Benchmark for Ba2N (R-3m)

Band gap
- measured: 0 eV (metallic, no gap)
- calculated, rev-vdW-DF2: 0.00 eV
- calculated, r²SCAN: 0.00 eV
- calculated, HSE: 0.00 eV
- calculated, WC: 0.00 eV
- calculated, r²SCAN+D3(BJ)+SOC: 0.00 eV
- calculated, GGA-PBEsol: 0.00 eV
- calculated, LDA (VWN): 0.00 eV
- calculated, r²SCAN+SOC: 0.00 eV
- calculated, GGA-PBE: 0.00 eV
- calculated, vdW-DF-cx: 0.00 eV
- calculated, LDA: 0.00 eV
- calculated, r²SCAN+D3: 0.00 eV
- calculated, vdW-DF3-opt2: 0.00 eV
- calculated, optB86b-vdW: 0.00 eV

Volume
- measured: 35.03 Å³/atom (293 K, diffraction)
- calculated, LDA: 30.94 Å³/atom
- calculated, GGA-PBEsol: 33.58 Å³/atom
- calculated, SevenNet-l3i5 (machine-learned potential): 36.07 Å³/atom
- calculated, rVV10: 34.89 Å³/atom
- calculated, HSE06+D3(BJ): 32.95 Å³/atom
- calculated, revPBE: 34.91 Å³/atom
- calculated, rev-vdW-DF2: 33.98 Å³/atom
- calculated, PET-OMat-S (machine-learned potential): 35.81 Å³/atom
- calculated, vdW-DF3-opt2: 33.7 Å³/atom
- calculated, AM05: 32.62 Å³/atom
- calculated, optB86b-vdW: 33.7 Å³/atom
- calculated, GGA-PBE: 35.42 Å³/atom
- calculated, PET-MAD-S 1.6 (machine-learned potential): 34.15 Å³/atom
- calculated, r²SCAN: 35.57 Å³/atom

Bulk modulus
- measured: 21 GPa (synchrotron powder XRD in a diamond-anvil cell at room temperature)
- calculated, r²SCAN+rVV10: 21 GPa

Lattice constant a
- measured: 4.029 Å (293 K, diffraction)
- calculated, r²SCAN+D3(BJ): 3.985 Å
- calculated, r²SCAN: 4.011 Å
- calculated, GGA-PBE: 4.025 Å
- calculated, rev-vdW-DF2: 3.963 Å
- calculated, GGA-PBEsol: 3.941 Å

Lattice constant c
- measured: 22.425 Å (293 K)
- calculated, GGA-PBEsol: 22.47 Å
- calculated, GGA-PBE: 22.76 Å
- calculated, rev-vdW-DF2: 22.39 Å
- calculated, r²SCAN: 22.93 Å
- calculated, r²SCAN+D3(BJ): 22.67 Å

Resistivity at 300 K
- measured: 160 μΩ cm (293 K, ideal resistivity)
- calculated, GGA-PBEsol: 113.1 μΩ cm
- calculated, r²SCAN: 71.53 μΩ cm